DFT results

RPBE predicts that NiCoHfSi<sub>2</sub> (space group I-4m2) has a magnetization M of 0.16 μ_B/atom. HSE06 gives the (110) surface of rock-salt SrO (space group Fm-3m) (3.6 Å film) a calculated E<sub>g</sub> of 2.80 eV. Experiment gives bulk SrO (Fm-3m) a band gap of 5.7 eV. PET-OMat-S (machine-learned potential) gives Pb<sub>2</sub>Si<sub>2</sub>Ge<sub>3</sub>C (space group Fmm2) a heat of formation of 0.41 eV/atom. PBE gives ordered Zn<sub>0.5</sub>Hg<sub>0.5</sub>S<sub>0.5</sub>Se<sub>0.5</sub>(11-20) (space group P3m1) (thickness t = 4.1 Å) an average nearest-neighbour interatomic distance of 2.362 angstrom, a film thickness t from the outermost nuclear positions of 2.452 angstrom and a separation of the closest pair of atoms of 2.280 angstrom. HSE06 predicts that ordered Cd<sub>0.5</sub>Hg<sub>0.5</sub>Te(11-20) (space group R3m) (thickness t = 6.9 Å) has an IP of 5.49 eV. MS2 gives ScZrRu3Ni3 (space group P-4m2) a mean density of states in a window of roughly ±0.4 eV centred on E<sub>F</sub> of 0.916 states/eV per atom. EAM (force field) predicts that NiPtCo (space group P2/m) has a K<sub>0</sub> of 200 GPa. PBEsol predicts that Ag<sub>3</sub>Rh (space group Cmmm) has a mean density of states in a window of roughly ±0.4 eV centred on E<sub>F</sub> of 0.671 states/eV per atom. PBE gives an I atom occupying a Se lattice site in ordered MgS<sub>0.5</sub>Se<sub>0.5</sub> (space group P-4m2) (sublattice concentration 1/8) (remark: doubtful: it includes the strain energy of another functional's geometry) a ΔE<sub>sub</sub> of 2.08 eV. r²SCAN+rVV10 gives the (001) surface of TiVSi4 (space group P2/c) (8.1 Å film) a mean density of states in a window of roughly ±0.2 eV centred on E<sub>F</sub> of 0.578 states/eV per atom. r2SCAN gives the (100) surface of W2MoSi6 (space group Fmmm) (4.5 Å film) a work function φ of 4.52 eV. r2SCAN predicts that wurtzite indium arsenide(10-10) (thickness t = 14.9 Å) has a calculated direct band gap of 0.715 eV. Measurements on InAs (wurtzite, P63mc) find a band gap of 0.44 eV (nanostructure, 300 K, polarized photocurrent spectroscopy). PBE gives a neutral Al antisite on the In site (site 1 of 2) in ordered In<sub>0.75</sub>Al<sub>0.25</sub>As (space group Pmm2) (32-atom simulation cell, with respect to the elemental phases) a defect formation energy of -0.41 eV. SCAN gives a Sb atom occupying a Ge lattice site (site 2 of 2) in Ge<sub>5</sub>HfN<sub>8</sub> (space group I-4) (sublattice concentration 1/10) (remark: doubtful: it includes the strain energy of another functional's geometry) a ΔE<sub>sub</sub> of 2.48 eV. PBEsol gives bcc tantalum an atomic volume of 17.7 Å3/atom. Measurements on it find a volume of 18.06 Å³/atom (diffraction). PBE gives TaTiSi<sub>4</sub> (space group F222) a unit cell dimension a of 4.813 angstrom, a lattice parameter b of 8.328 angstrom, a lattice parameter c of 8.635 angstrom, a volumetric mass density of 6.547 g cm⁻³, an average nearest-neighbour interatomic distance of 2.549 angstrom and a separation of the closest pair of atoms of 2.530 angstrom. PBE predicts that the (001) surface of rock-salt ZrN (space group Fm-3m) (6.8 Å film) has a mean density of states in a window of roughly ±0.2 eV centred on E<sub>F</sub> of 0.313 states/eV per atom. PET-OMat-S (machine-learned potential) gives a neutral P antisite on the As site (site 1 of 3) in ordered InP<sub>0.25</sub>As<sub>0.75</sub> (space group R3m) (32-atom simulation cell, with respect to the elemental phases) a defect formation energy of 0.03 eV. PBEsol gives ordered Sn<sub>0.125</sub>Si<sub>0.375</sub>Ge<sub>0.5</sub> (space group C2) a unit cell dimension a of 8.040 angstrom, a lattice parameter b of 22.60 angstrom and a lattice parameter c of 5.681 angstrom. PBE predicts that the neutral Pt self-interstitial in PtCoSi<sub>4</sub> (space group R-3m) (24-atom simulation cell, with respect to the elemental phases) (remark: doubtful: it includes the strain energy of another functional's geometry) has a defect formation energy of 2.74 eV. PBE predicts that Bi<sub>2</sub>Tl(11-20) (space group P6/mmm) (thickness t = 11.5 Å) (remark: doubtful) has a mean density of states in a window of roughly ±0.2 eV centred on E<sub>F</sub> of 0.459 states/eV per atom. LDA predicts that the (11-20) surface of GeSnSTe (space group R3m) (8.3 Å film) has an IP of 5.04 eV. PET-OMat-S+D3(BJ) (machine-learned potential) gives the neutral Sn self-interstitial in stannite copper cadmium tin selenide (space group I-42m) (32-atom simulation cell, with respect to the elemental phases) a defect formation energy of 1.63 eV. PBE+D3 predicts that ordered Rb<sub>0.5</sub>Na<sub>0.5</sub>O (space group Pmmn) has an atomic volume of 17.7 Å3/atom.